| Compound | Symmetry | Theory | Result | expt. |
|---|---|---|---|---|
| Mg2Rh4GaSn | P4/mmm | PBEsol + SOC | ρa(300 K) 4.2 μΩ-cm; resistivity ρc at T = 300 K 4.3 μΩ-cm | - |
| La6Sn3O2 | #139 | PBEsol + SOC | ρa(300 K) 57 μΩ-cm; resistivity ρc at T = 300 K 300 μΩ-cm | - |
| PdBi | #194 | PBEsol + SOC | ρa(300 K) 13 μΩ-cm; resistivity ρc at T = 300 K 18 μΩ-cm | - |
| SrNiSi3 | #107 | r²SCAN | ρa(300 K) 17 μΩ-cm; resistivity ρc at T = 300 K 32 μΩ-cm | - |
| BaCu | P63/mmc | r²SCAN | ρa(300 K) 32 μΩ-cm; resistivity ρc at T = 300 K 33 μΩ-cm | - |
| LuFe4B | #191 | GGA-PBEsol | ρa(300 K) 35 μΩ-cm; resistivity ρc at T = 300 K 28 μΩ-cm | - |
| SrCoSi | #129 | r²SCAN | ρa(300 K) 20 μΩ-cm; resistivity ρc at T = 300 K 15 μΩ-cm | - |
| YPtAs | P63/mmc | r²SCAN | ρa(300 K) 48 μΩ-cm; resistivity ρc at T = 300 K 38 μΩ-cm | - |
| Ru3Al2B2 | Cmmm | r²SCAN | ρa(300 K) 35 μΩ-cm; electrical resistivity along the b axis at 300 K 81 μΩ-cm; resistivity ρc at T = 300 K 32 μΩ-cm | - |
| Y3Zn11 | #71 | r²SCAN | ρa(300 K) 20 μΩ-cm; electrical resistivity along the b axis at 300 K 44 μΩ-cm; resistivity ρc at T = 300 K 40 μΩ-cm | - |
| BaNiGe | #62 | r²SCAN | ρa(300 K) 220 μΩ-cm; electrical resistivity along the b axis at 300 K 78 μΩ-cm; resistivity ρc at T = 300 K 160 μΩ-cm | - |
| Mn5Ge3 | P63/mcm | GGA-PBEsol | ρa(300 K) 110 μΩ-cm; resistivity ρc at T = 300 K 78 μΩ-cm | resistivity = 245 μΩ cm (single crystal, 320 K, PPMS resistivity) |
| Ta4NbRh | Cmmm | PBEsol + SOC | ρa(300 K) 10 μΩ-cm; electrical resistivity along the b axis at 300 K 22 μΩ-cm; resistivity ρc at T = 300 K 11 μΩ-cm | - |
| Ca2Zn6Ge3 | P-62m | r²SCAN | ρa(300 K) 110 μΩ-cm; resistivity ρc at T = 300 K 30 μΩ-cm | - |
| V2WMo2 | #166 | r²SCAN | ρa(300 K) 6.9 μΩ-cm; resistivity ρc at T = 300 K 8.4 μΩ-cm | - |
| YCd3 | #63 | r²SCAN | ρa(300 K) 27 μΩ-cm; electrical resistivity along the b axis at 300 K 19 μΩ-cm; resistivity ρc at T = 300 K 15 μΩ-cm | - |
| CaNiAl9 | #194 | r²SCAN | ρa(300 K) 18 μΩ-cm; resistivity ρc at T = 300 K 14 μΩ-cm | - |
| CaAu4Cd2 | #139 | PBEsol + SOC | ρa(300 K) 12 μΩ-cm; resistivity ρc at T = 300 K 17 μΩ-cm | - |
| BaPtSn3 | #107 | r²SCAN | ρa(300 K) 20 μΩ-cm; resistivity ρc at T = 300 K 27 μΩ-cm | - |
| Co4Pt3 | #139 | GGA-PBEsol | ρa(300 K) 4.6 μΩ-cm; resistivity ρc at T = 300 K 6.2 μΩ-cm | - |
| BaCu2Sb2 | #129 | r²SCAN | ρa(300 K) 13 μΩ-cm; resistivity ρc at T = 300 K 52 μΩ-cm | - |
| YCuSb2 | #129 | PBEsol + SOC | ρa(300 K) 14 μΩ-cm; resistivity ρc at T = 300 K 59 μΩ-cm | - |
| SrPdZn | #62 | r²SCAN | ρa(300 K) 20 μΩ-cm; electrical resistivity along the b axis at 300 K 12 μΩ-cm; resistivity ρc at T = 300 K 17 μΩ-cm | - |
| Hf4AlSnC2 | P-6m2 | r²SCAN | ρa(300 K) 14 μΩ-cm; resistivity ρc at T = 300 K 29 μΩ-cm | - |